Computed values

AgCuSn2 in No. 164 by r2SCAN -> elastic Debye temperature 230.8 K
Mg3HgSe4 in No. 215 by LDA -> volume 25.9 Å³ per atom
matlockite-type CaFCl, -3% biaxial strain in the (001) plane by PBEsol -> lowest optical phonon at the zone centre (negative if imaginary) 141.8 cm⁻¹, mean lattice thermal conductivity at 300 K 5.062 W/(m K), lattice thermal conductivity across the c axis at 300 K 6.342 W/(m K), lattice thermal conductivity along the c axis at 300 K 2.501 W/(m K), mean lattice thermal conductivity at 300 K with a single isotope of each element 5.143 W/(m K)
Al in Fm-3m, -1% uniaxial strain along [001] by PBEsol -> resistivity times mean free path, ρλ (in the basal plane) 5.036 10⁻¹⁶ Ω m², resistivity times mean free path, ρλ (along c) 5.185 10⁻¹⁶ Ω m², energy relative to the unstrained cell 0.711 meV/atom, uniaxial stress, positive in tension -1.378 GPa
rock-salt InSe in No. 225 by PBEsol -> density of states within about 0.2 eV of the Fermi level 0.480 states/eV per atom, mean Fermi velocity 8.803 10⁵ m/s, shear modulus (Hill average) 15.13 GPa, Young's modulus (Hill average) 41.85 GPa, elastic constant C11 84.57 GPa, elastic constant C12 47.09 GPa
Li6BiSb in P4/mmm, 1 + 1 superlattice by PBEsol -> energy of formation -0.61 eV per atom
B3N2As in I-4m2, -3% uniaxial strain along [100] by PBEsol -> energy relative to the unstrained cell 13.09 meV/atom, uniaxial stress, positive in tension -17.23 GPa
zinc-blende SiGe, -1% biaxial strain in the (001) plane by PBE -> mean electron mass 0.27 electron masses
Mg3NF3 in No. 221, +1.2% biaxial strain in the (111) plane by PBE -> volume 11.5 Å³ per atom [measured: unstrained Mg3NF3 (Pm-3m): volume = 10.71 Å³/atom (diffraction)]
B2 RuTi in No. 221 by PW91 -> elastic constant C44 83.96 GPa, Drude plasma energy (mean over directions) 4.772 eV, resistivity times mean free path, ρλ (mean over directions) 15.13 10⁻¹⁶ Ω m², Poisson's ratio (Hill average) 0.290, longitudinal speed of sound in a polycrystal 6.514 km/s, transverse speed of sound in a polycrystal 3.541 km/s
Ga2PAs in No. 166, on the lattice of Al2PAs by LDA -> density of states within about 0.2 eV of the Fermi level 0.453 states/eV per atom, mean Fermi velocity 8.516 10⁵ m/s
antifluorite Na2O, -3% uniaxial strain along [001] by PBE -> mean electron mass 0.33 electron masses
BeZnS2 in No. 160 by PBEsol -> density 3.446 g/cm³, mean distance to the nearest neighbour 2.152 Å, lattice constant a 3.608 Å, lattice constant c 17.77 Å, mean distance from the Be site to its 4 nearest neighbours 2.153 Å
W3Ni in No. 221 by PET-OMat-S (machine-learned potential) (remark: without LO-TO splitting) -> top optical phonon 223 cm⁻¹
w-BN in No. 186, at 6 GPa by LDA -> calculated band gap 4.92 eV [measured: BN (hexagonal, P63/mmc) at ambient pressure: band gap = 6.0 eV]
CaC2-I, +1% uniaxial strain along [110] by PET-OMAD-S (machine-learned potential) -> energy relative to the unstrained cell 0.504 meV/atom, uniaxial stress, positive in tension 1.004 GPa
O3-NaRhO2 by PBEsol -> bulk modulus 130 GPa
Au2S in Pn-3m, at 2 GPa by PBEsol -> volume 23.4 Å³ per atom [measured: Au2S (Pn-3m) at ambient pressure: volume = 21.09 Å³/atom (diffraction)]
Y3Cu2Au in No. 164 by PET-OMAD-S (machine-learned potential) -> bulk modulus 79 GPa
GaAl2As2Sb in No. 119 by PBE -> mean electron mass 0.06 electron masses
AlCu in R-3m by PBEsol -> density of states within about 0.2 eV of the Fermi level 0.311 states/eV per atom, mean Fermi velocity 9.491 10⁵ m/s, Drude plasma energy (mean over directions) 8.316 eV, Drude plasma energy (in the basal plane) 8.727 eV, Drude plasma energy (along c) 7.428 eV, resistivity times mean free path, ρλ (mean over directions) 7.536 10⁻¹⁶ Ω m²
3R-CuAlO2, +1% biaxial strain in the (0001) plane, other dimensions held by PBEsol (remark: without LO-TO splitting) -> top optical phonon 743 cm⁻¹ [measured: unstrained CuAlO2 (delafossite, R-3m): highest zone-centre phonon = 767 cm⁻¹ (powder, Raman spectroscopy)]
B3Sb2As in Imm2 by PET-OMAD-S (machine-learned potential) -> bulk modulus 108 GPa
NaLiCl2 in P4/mmm by GW (G₀W₀@PBE) -> calculated band gap 8.30 eV